{"compound": "tetragonal O₂Tl₃Y₆", "space_group": "No. 139", "method": "r²SCAN+rVV10", "ΔE_f [eV atom⁻¹]": -1.48}
{"compound": "hexagonal Ga₄LaMg", "space_group": "No. 191", "method": "r2SCAN meta-GGA", "surface energy γ of the lowest-energy face in its most stable termination [J m-2]": 0.82, "work function ϕ of the energetically favoured termination of the easiest-to-form crystal face [eV]": 3.83}
{"compound": "B33 NiZr", "method": "r²SCAN+rVV10", "elastic shear modulus [GPa]": 40, "modulus of elasticity [GPa]": 110}
{"compound": "triclinic Ag₂O₇W₂", "space_group": "No. 2", "method": "the study of doping limits (r²SCAN, against HSE06's band edges)", "depth of the n-type pinning level below the bottom of the conduction band [eV]": 0.80, "p-type pinning level E_pin − E_VBM [eV]": 0.52}
{"compound": "KNbOI4", "space_group": "C2", "method": "HSE06 hybrid DFT", "theoretical E_g (direct) [eV]": 1.42}
{"compound": "orthorhombic ordered Hg₀.₂₅Zn₀.₇₅S", "space_group": "No. 31", "system": "Li at the Zn position", "method": "r²SCAN, against HSE06's band edges", "position of the defect's donor level below E_CBM [eV]": 2.03, "deepest defect transition level, from the nearer of the VBM and CBM [eV]": 0.38, "dopant acceptor ionisation energy from the valence-band edge [eV]": 0.38}
{"compound": "orthorhombic GeNi₂Zr", "space_group": "No. 62", "method": "r2SCAN meta-GGA", "magnetic moment per atom [Bohr magnetons per atom]": 0.00}
{"compound": "rhombohedral Li₆O₆RbTa", "space_group": "No. 166", "method": "HSE06 hybrid DFT", "theoretical band-gap energy [eV]": 6.14}
{"compound": "tetragonal AlB₂W₂", "space_group": "No. 127", "method": "r2SCAN meta-GGA", "ΔE_f [eV atom⁻¹]": -0.34}
{"compound": "tetragonal InZr(101) surface", "space_group": "No. 123", "method": "RPBE", "RPBE adsorption energy of O [eV]": -1.93}
{"compound": "tetragonal ordered Mg₀.₂₅Zn₀.₇₅Se(102) surface", "space_group": "No. 121", "method": "r²SCAN+rVV10", "specific surface energy [J m-2]": 0.56}
{"compound": "CaMnF6", "space_group": "R-3", "method": "r²SCAN+U", "remark": "the magnetic order is undecided", "largest local moment [μB]": 2.49, "magnetization [T]": 0.32, "min(E_non-FM) − E_FM [meV per magnetic atom]": 0.0}
{"compound": "tetragonal As₂CePd₂", "space_group": "No. 139", "method": "r2SCAN meta-GGA", "remark": "the magnetic order is undecided", "largest local moment [μB]": 1.01, "magnetization [T]": 0.12, "spin polarization ratio at the Fermi energy (absolute value) [%]": 20, "min(E_non-FM) − E_FM [meV per magnetic atom]": 0.0, "measured": "saturation moment per atom = 0.4 μB (tetragonal ThCr2Si2-type, single crystal, in a saturating field, 2 K, isothermal magnetisation)"}
{"compound": "tetragonal Cs₄O₅Rh", "space_group": "No. 79", "method": "r2SCAN meta-GGA", "ΔE_f [eV atom⁻¹]": -1.21}
{"compound": "monoclinic O₆Sr₃W", "space_group": "No. 14", "method": "r²SCANh", "ΔE_f [eV atom⁻¹]": -2.97}
{"compound": "Zr3TiGe4O12", "space_group": "Pm", "method": "r2SCAN meta-GGA", "separation between the self-trapped electron level and the bottom of the conduction band [eV]": 1.45, "electron self-trapping energy [eV]": 0.66, "self-trapping energy E_ST of an electron polaron on a metal or metalloid atom [eV]": 0.66}
{"compound": "A-type La₂O₃(11-22) surface", "method": "r²SCAN+rVV10", "specific surface energy [J m-2]": 1.21}
{"compound": "orthorhombic Ba₂Cu₃", "space_group": "No. 63", "method": "r2SCAN meta-GGA", "volume per atom [Å3/atom]": 28.9}
{"compound": "Ti3Ni4Ga2", "space_group": "P-3m1", "method": "r2SCAN meta-GGA", "elastic shear modulus [GPa]": 44, "modulus of elasticity [GPa]": 121}
{"compound": "monoclinic PbSe₄Tl₂Zr(20-1) surface", "space_group": "No. 15", "method": "r2SCAN meta-GGA", "specific surface energy [J m-2]": 0.25}
{"compound": "SrAg9Ga2", "space_group": "I41/amd", "system": "interstitial F", "method": "r2SCAN meta-GGA", "binding energy (BE) of one additional F atom [eV]": 3.21, "relaxation volume Ω_rel of an interstitial fluorine atom [Å³]": 11.5, "Δμ_tot of the cell upon incorporation of a single F atom [μB]": 0.00}
{"compound": "Sc4MgRh", "space_group": "F-43m", "method": "r2SCAN meta-GGA", "ΔE_f [eV atom⁻¹]": -0.37}
{"compound": "monoclinic Co₄Fe₅Ge", "space_group": "No. 12", "system": "dilute Dy impurity", "method": "r2SCAN meta-GGA", "solution energy of Dy relative to its pure element [eV]": 1.63, "enthalpy of solution of Dy at saturation [eV]": 3.79, "Dy solute misfit volume ΔV [Å³]": 13.0}
{"compound": "Y3Fe2Ge7", "space_group": "C2/m", "method": "r2SCAN meta-GGA", "ΔE_f [eV atom⁻¹]": -0.48}